Calculated properties

formula  space group  system  experiment  theory  remark  result
rhombohedral Sr3La3ScSe8  No. 166  neutral Se vacancy (5-fold site), 30 atoms/cell  -  WC  -  average DOS within approximately ±0.4 eV of the Fermi level 0.483 states/eV per atom
rhombohedral Pd3Te4  No. 166  (10-11) surface, film thickness 3.5 Å  -  r2SCAN  -  average DOS within approximately ±0.2 eV of the Fermi level 0.326 states/eV per atom
hexagonal CaPt2In  No. 194  (10-10) surface, film thickness 3.9 Å  -  HSE06  -  calculated energy gap 0.00 eV
monoclinic ordered Mg0.6Hg0.4S0.2Te0.8  No. 8  -  -  PET-MAD-S 1.6+D3(BJ) (machine-learned potential)  -  volume 31.8 Å³/atom
Sr5Ge3  I4/mcm  La substituting for Sr (4-fold site), 5% La  -  AM05  doubtful: the average over energy may be far from the value at the Fermi level itself, and can even change the other way  average DOS within approximately ±0.4 eV of the Fermi level 0.415 states/eV per atom
orthorhombic Nb2WRh3Al6  No. 65  -  -  MS-PBEl  -  formation energy from the elements -0.67 eV per atom
AgTaO3  P4/mbm  (101) surface, 6.4 Å film  -  HSE06  -  calculated minimum direct band gap 3.965 eV
rhombohedral Ni2CuAl4  No. 160  -  -  LDA  doubtful: it includes the strain energy of another functional's geometry  formation energy from the elements -0.20 eV per atom
Ta2WMo  P4/mmm  (110) surface, 9.1 Å film  -  BEEF-vdW  -  average DOS within approximately ±0.2 eV of the Fermi level 0.869 states/eV per atom
La5Cu4Zn  P4/mmm  -  -  HSE06  doubtful: it includes the strain energy of another functional's geometry  formation energy from the elements -0.18 eV per atom
tetragonal CoNi2Cu  No. 139  -  -  EAM (force field)  -  frequency of the lowest Γ-point optical mode (negative values denote imaginary frequencies) 195.6 cm^-1
In2GeGa2Te5  Cm  Pb substituting for Ga (site 2 of 2), 1 in 6  -  r2SCAN  -  average DOS within approximately ±0.4 eV of the Fermi level 0.309 states/eV per atom
hexagonal Co4PtNi  No. 191  neutral Co-on-Pt antisite defect, 36 atoms/cell  -  PBEsol+DMFT  -  largest paramagnetic-state d-shell local moment at long times 1.274 μB; largest unscreened (instantaneous) d-shell local moment 1.782 μB
GdCuGa3  I4mm  -  a = 4.119, c = 10.533 Å (293 K, diffraction)  PBEsol  -  a-axis length 4.099 Å; c-axis length 10.39 Å; volumetric mass density 8.178 g/cm3; mean nearest-neighbour (NN) spacing 2.499 Å; shortest interatomic distance 2.318 Å
Ag2CuIn4  C2/m  (001) surface, 16.2 Å film  -  LDA  doubtful: it includes the strain energy of another functional's geometry  E_surf 0.82 J/m^2
SnSi2  P2/m  neutral H interstitial, 24-atom cell, Si-rich  -  r2SCAN  -  defect formation enthalpy ΔHf 1.27 eV
hexagonal Zr6MnSn2  No. 189  neutral Zr vacancy (13-fold site), 27 atoms/cell  -  r2SCAN  -  average nearest-neighbor outward relaxation at the defect site -0.030 Å; largest atomic shift in the host crystal 0.175 Å
SrMnSb2  P4/nmm  (101) surface, 12.2 Å film  -  mBEEF  not the ground state  average DOS within approximately ±0.2 eV of the Fermi level 0.554 states/eV per atom; spin polarization around the Fermi energy 14.51 %; maximum local spin moment 3.517 μB
orthorhombic Rb2VAs2  No. 72  -  -  GAM  -  calculated maximum bandgap in the neighbourhood of the Fermi energy 0.242 eV; calculated HOMO-LUMO energy gap ΔEHL 0.242 eV
orthorhombic Ti5Si  No. 65  (100) surface, film thickness 7.8 Å  -  HSE06  -  calculated energy gap 0.00 eV
Sn2PtSe6  P-31m  sheet, 1 layer  -  r²SCAN+rVV10  -  ionization potential 6.36 eV
cubic KBaCoH6  No. 216  neutral H self-interstitial, 36 atoms/cell  -  r²SCANh  -  calculated maximum bandgap in the neighbourhood of the Fermi energy 1.788 eV; calculated HOMO-LUMO energy gap ΔEHL 0.931 eV; net spin magnetisation per cell 1 μB; maximum local spin moment 0.772 μB
tetragonal BaTa2O6  No. 123  neutral Ta vacancy, 36 atoms/cell  -  optB88-vdW  doubtful  net spin magnetisation per cell 0.124 μB; maximum local spin moment 0.019 μB
Hf2MoSi2  P4/mbm  (100) surface, 13.2 Å film  -  PBEsol  -  work function Φ 4.17 eV